Simulation summary

crystal	space group	expt.	method	result
B1 KBr	-	shear modulus 7.94 GPa (rock salt, 293 K, Hill average of single-crystal constants, resonance), Young's modulus 26.9 GPa (cubic, single crystal), Poisson's ratio 0.3 (rocksalt), C11 34.6 GPa (adiabatic), C12 5.8 GPa (NaCl type, single crystal, 298 K, adiabatic)	r2SCAN+D4	isotropic shear modulus 8.93 GPa; isotropic Young's modulus 22.7 GPa; isotropic Poisson's ratio 0.272; elastic constant C11 41.0 GPa; elastic constant C12 4.4 GPa; elastic constant C13 4.4 GPa
B6 Ca1	Pm-3m	-	HSE06	elastic constant C33 458 GPa; elastic constant C44 44.7 GPa; elastic constant C66 44.7 GPa
chalcopyrite ZnSnSb2	-	-	revPBE+D3	energy of formation 0.08 eV/atom
spinel CdCr2Se4	Fd-3m	bulk modulus 81 GPa (powder, 300 K, synchrotron XRD in helium)	AM05	bulk modulus 72 GPa
Eu3Fe5O12	Ia-3d	-	revPBE	energy of formation -1.81 eV/atom
FeSi-type MnSi	-	a = 4.558 Å (cubic B20, X-ray diffraction)	vdW-DF3-opt2	lattice constant a 4.499 Å
B4 Mg1	Pnma	-	HSE06+D3	computed band gap 0.70 eV
I3 Pb1 Tl1	Cmcm	volume 40.81 Å³/atom (diffraction)	rVV10	volume 42.0 Å³/atom